First-principles data

formula, symmetry, system, method, remark, result, expt.
bismuth tribromide, C2/m, "two-dimensional (2D) nanosheet, thickness of 2 layers", HSE06@PBE, -, CBM depth below vacuum 3.98 eV, -
NaSrAs, P-62m, "(10-10) slab, 13.5 Å thin film", PBE0@PBE, -, theoretical min. direct gap 1.692 eV, -
titanium(II) oxide, -, "slab cut parallel to the (10-11) plane, approximately 7 Å thick, with Se on the outermost O sites", GGA-PBEsol, -, work function φ 4.48 eV, -
Sc5AlN6, P31m, -, GGA-PBE, doubtful: the cell and its end members may not have kept one structure, enthalpy of mixing ΔH_mix from the P63mc end members AlN and ScN 66.76 meV atom⁻¹, -
NbWS3Te, P3m1, "substitutional bismuth on the tellurium site, (0001) biaxial strain ε_∥ = +0.8% (ordered-cell indexing), 1 of 4 sublattice sites", LDA, doubtful, mean density of states in a window of roughly ±0.4 eV centred on E_F 0.538 states/eV per atom, -
alpha-molybdic oxide, Pnma, "two-dimensional (2D) nanosheet, thickness of 2 layers", RPBE, -, VBM depth below vacuum 8.13 eV, MoO3 (Pnma): ionisation energy 9.5 eV
rock-salt titanium mononitride, -, "(001) slab, 8.4 Å thin film", GGA-PBEsol, -, work function φ 2.85 eV, TiN (Fm-3m): work function 4.7 eV
CsCl-type nickel monoaluminide, -, "substitutional cobalt on the nickel site, 1 in every 16 substituted", GGA-PBE, -, substitution energy E_sub 0.21 eV, -
Ge2SeS, Pmc21, "two-dimensional (2D) nanosheet, thickness of 2 layers", HSE06@PBE, -, theoretical VBM–CBM gap 1.68 eV, "bulk Ge2SeS (alloy, Pnma): band gap 1.28 eV (optical absorption)"
lutetium orthoniobate, I41/amd, "(110) slab, 5.0 Å thin film", GGA-PBE, -, theoretical VBM–CBM gap 3.77 eV, -
HfZr3C4, P4/mmm, "substitutional scandium on the zirconium site (site 2 of 2), 1 in every 12 substituted", GGA-PBEsol, "doubtful: the k-mesh, or the interpolation on it, may be too coarse", mean density of states in a window of roughly ±0.4 eV centred on E_F 0.168 states/eV per atom, -
Hg3BiSbS2Cl8, Cm, -, rVV10, -, B_0 30 GPa, -
wurtzite cadmium(II) selenide, P63mc, "substitutional phosphorus on the selenium site, 1 in every 18 substituted", GGA-PBE, doubtful, net spin magnetisation per cell 0.161 μB; highest spin moment of any atom 0.050 μB, -
akimotoite (magnesium metasilicate), -, "(0001) slab, 4.6 Å thin film", GGA-PBE, -, VBM depth below vacuum 4.47 eV, -
Ge5Si3, P3m1, -, GGA-PBE, -, lattice parameter along the a axis 3.975 Å; lattice parameter c 13.06 Å; crystallographic density D_x 4.156 g/cm3; ⟨d_NN⟩ 2.427 Å; mean nearest-neighbour (NN) distance of germanium for a coordination number of 4 2.444 Å, -
Cd2SeTe, P3m1, "(11-20) slab, 8.9 Å thin film", GGA-PBE, doubtful: it includes the strain energy of another functional's geometry, surface energy γ 0.17 J/m², -